[DFT-PBEsol] monoclinic AlIn4P2Sb3 (Cm, No. 8), (001) biaxial strain, ε = +0.5% (remark: without LO-TO splitting): top optical phonon = 400 cm⁻¹
[DFT-PBEsol] monoclinic Cd2MgPbSSe3 (Pm, No. 6) (remark: without LO-TO splitting): top optical phonon = 354 cm⁻¹
[DFT-r2SCAN] orthorhombic Al2In3N4Sb (Imm2, No. 44) (remark: without LO-TO splitting): top optical phonon = 687 cm⁻¹
[DFT-r2SCAN] orthorhombic BrCs2I3Pb (Immm, No. 71) (remark: without LO-TO splitting): top optical phonon = 95 cm⁻¹
[DFT-PBEsol] hexagonal Al3Ir2Lu (P6/mmm, No. 191) (remark: without LO-TO splitting): top optical phonon = 513 cm⁻¹
[DFT-PBEsol] tetragonal AgAu3Hf2 (P4mm, No. 99) (remark: without LO-TO splitting): top optical phonon = 164 cm⁻¹
[PET-OMAD-S (machine-learned potential)] RhAsTe (P213) (remark: without LO-TO splitting): top optical phonon = 237 cm⁻¹
[EAM (force field)] tetragonal Mo5TaW2 (I4/mmm, No. 139) (remark: without LO-TO splitting): top optical phonon = 272 cm⁻¹
[DFT-r2SCAN] trigonal O6PbRuTe (P312, No. 149), P = 10 GPa (remark: without LO-TO splitting): top optical phonon = 695 cm⁻¹
[r2SCAN+D3(BJ)] 2H-WSe2 (P63/mmc), -3% uniaxial strain along [11-20] (remark: without LO-TO splitting): top optical phonon = 314 cm⁻¹ [expt.: unstrained WSe2 (P63/mmc): highest zone-centre phonon 310 cm⁻¹ (resonant Raman scattering)]
[DFT-PBEsol] orthorhombic CsNO2 (cesium nitrite) (Imm2, No. 44) (remark: without LO-TO splitting): top optical phonon = 1321 cm⁻¹
[DFT (LDA)] Be4SeTe3 (P-4m2), at 4 GPa (remark: without LO-TO splitting): top optical phonon = 600 cm⁻¹
[DFT-PBEsol] tetragonal AsB2In2P3 (P-4m2, No. 115) (remark: without LO-TO splitting): top optical phonon = 619 cm⁻¹
[MACE-MPA-0 (machine-learned potential)] rhombohedral Cd2In2O5 (R3m, No. 160) (remark: without LO-TO splitting): top optical phonon = 545 cm⁻¹
[DFT-PBEsol] rhombohedral CaIO6RbSr (R3, No. 146), P = 2.5 GPa (remark: without LO-TO splitting): top optical phonon = 718 cm⁻¹
[PET-OMat-S (machine-learned potential)] trigonal La3S2Te (P-3m1, No. 164) (remark: without LO-TO splitting): top optical phonon = 249 cm⁻¹
[SevenNet-l3i5 (machine-learned potential)] cubic HfPtRu4 (F-43m, No. 216) (remark: without LO-TO splitting): top optical phonon = 268 cm⁻¹
[DFT-PBEsol] trigonal Al2Bi2InP (P3m1, No. 156) (remark: without LO-TO splitting): top optical phonon = 310 cm⁻¹
[DFT (LDA)] ZrO (Fm-3m), on the lattice of ZrC (remark: without LO-TO splitting): top optical phonon = 325 cm⁻¹
[GFN1-xTB (tight binding)] rhombohedral SSeW (R3m, No. 160), +1.5% biaxial strain parallel to (0001), zero out-of-plane strain (remark: doubtful: it relaxed to a cell whose proportions differ from the given one's by over 8%; without LO-TO splitting): top optical phonon = 411 cm⁻¹ [expt.: SSeW (Janus 2H-type monolayer, P3m1): highest zone-centre phonon 423 cm⁻¹ (monolayer, 10 K, Raman)]
[rVV10] Nb3Se2Te4 (P3m1), at 2 GPa (remark: without LO-TO splitting): top optical phonon = 270 cm⁻¹
[vdW-DF3-opt2] tetragonal Ag3Au (I4/mmm, No. 139) (remark: without LO-TO splitting): top optical phonon = 167 cm⁻¹
[DFT-r2SCAN] Cs2SrRuO6 (Fm-3m) (remark: without LO-TO splitting): top optical phonon = 760 cm⁻¹
[DFT-PBEsol] tetragonal Ni2Si2Zr (I4/mmm, No. 139), -2.25% biaxial strain parallel to (110), zero out-of-plane strain (remark: without LO-TO splitting): top optical phonon = 547 cm⁻¹